| Formula | Space group | System | Method | Remark | Highest optical phonon frequency at Γ [cm-1] | experimental value |
|---|---|---|---|---|---|---|
| tetragonal AgInTe2 (silver indium ditelluride) | I-42m | biaxially strained by -0.5% in the (110) plane | r2SCAN | without LO-TO splitting | 209 | unstrained AgInTe2 (I-42d): highest zone-centre phonon = 168 cm⁻¹ (far-infrared reflectivity) |
| Ga7P3As2Sb2 | R3m | - | PBEsol | without LO-TO splitting | 361 | - |
| Ta2CrTiMn2 | C2/m | - | PET-OMat-S (machine-learned potential) | without LO-TO splitting | 410 | - |
| hexagonal Al6Ga2Ni | P-62m | - | PET-OMat-S (machine-learned potential) | without LO-TO splitting | 313 | - |
| rhombohedral ZnPd3Ca2 | R-3m | - | PBEsol | without LO-TO splitting | 249 | - |
| ZrTiO4 | C2 | -1.5% biaxial strain in the (001) plane | PBEsol | without LO-TO splitting | 677 | unstrained ZrTiO4 (alloy, Pbcn): highest zone-centre phonon = 799 cm⁻¹ (Raman spectroscopy) |
| orthorhombic CdB2O4 (cadmium metaborate) | Cccm | - | r2SCAN | without LO-TO splitting | 1236 | - |
| tetragonal PdMn2Zr3 | P4/mmm | - | r2SCAN | without LO-TO splitting | 262 | - |
| orthorhombic HfSc2Se4 | Cmmm | at the lattice parameters of Sc2HfS4 | r2SCAN | without LO-TO splitting | 334 | - |
| monoclinic RhIr5Si4 | C2/m | +3.6% (001) biaxial strain, out-of-plane dimension fixed | r2SCAN | without LO-TO splitting | 423 | - |
| Zn3CdGa2P2N8 | P1 | - | r2SCAN | without LO-TO splitting | 947 | - |
| tetragonal Cd2Sr2SiGe | P4mm | at the lattice parameters of Sr2Mg2SiGe | MACE-MPA-0 (machine-learned potential) | without LO-TO splitting | 204 | - |
| tetragonal C2HgN2 | I-42d | 0.5 GPa | r2SCAN+D3(BJ) | without LO-TO splitting | 2269 | C2HgN2 (I-42d) at ambient pressure: highest zone-centre phonon = 2194 cm⁻¹ (infrared spectroscopy) |
| orthorhombic Ga4PAsSb2 | Pmm2 | +1.5% axial strain along [010] at fixed cross-section | HSE06 | without LO-TO splitting | 326 | - |
| Sb2S3 | P21/c | -0.8% biaxial strain in the (010) plane | rVV10 | without LO-TO splitting | 320 | - |
| 2H-gallium monosulfide | - | applied [1-100]–[0001] shear of +2.4% | rVV10 | without LO-TO splitting | 343 | unstrained GaS (β, P63/mmc): highest zone-centre phonon = 357.6 cm⁻¹ (298 K, A1g mode, Raman) |
| rhombohedral Sn2ZnMg3O8 | R-3m | - | PET-OMAD-S (machine-learned potential) | without LO-TO splitting | 687 | - |
| rhombohedral ZnIr2Y | R3m | at the lattice parameters of YCo2Zn | PET-OMat-S (machine-learned potential) | without LO-TO splitting | 263 | - |
| Au4Pd3 | I4/mmm | - | PBEsol | without LO-TO splitting | 199 | - |
| CuAgB2S4 | I-4 | +2.4% biaxial strain in the (100) plane | r2SCAN | without LO-TO splitting | 632 | - |
| HfNb2Au9 | P-3m1 | - | r2SCAN | doubtful: a missing or small moment may come from starting with too little spin, or none; without LO-TO splitting | 143 | - |
| tetragonal Al4RhLaSi2 | P4/mmm | - | HSE06 | without LO-TO splitting | 459 | - |
| cubic Ru2ZrSi | Fm-3m | - | PBEsol | without LO-TO splitting | 260 | - |
| cinnabar-type HgSe | P3221 | +3% biaxial strain in the (11-20) plane, other dimensions held | LDA | without LO-TO splitting | 210 | unstrained HgSe (F-43m): highest zone-centre phonon = 132 cm⁻¹ (far-infrared reflectivity) |
| trigonal Bi2SrBa2 | P-3m1 | - | vdW-DF2 | without LO-TO splitting | 96 | - |
| ZrAu | P4/nmm | - | PBEsol | without LO-TO splitting | 216 | - |
| LaY3Sb2Se2 | Pm | -0.5% biaxial strain in the (100) plane | r2SCAN | without LO-TO splitting | 186 | - |
| rhombohedral AuLaO2 | R-3m | 4 GPa | PBEsol | without LO-TO splitting | 664 | - |
| trigonal ZrLiSe2 | P-3m1 | uniaxial strain ∥ [0001]: -0.75% | r2SCAN | without LO-TO splitting | 329 | - |
| corundum-type manganic oxide | R-3c | - | HSE06 | doubtful: the run may have ended in a false, metastable or unconverged electronic or spin state; without LO-TO splitting | 676 | - |
| tetragonal CoCd4 | I4/m | - | r2SCAN | without LO-TO splitting | 201 | - |
| monoclinic Sn2TiSe6 | C2/m | biaxially strained by -3% in the (001) plane | LDA | without LO-TO splitting | 280 | - |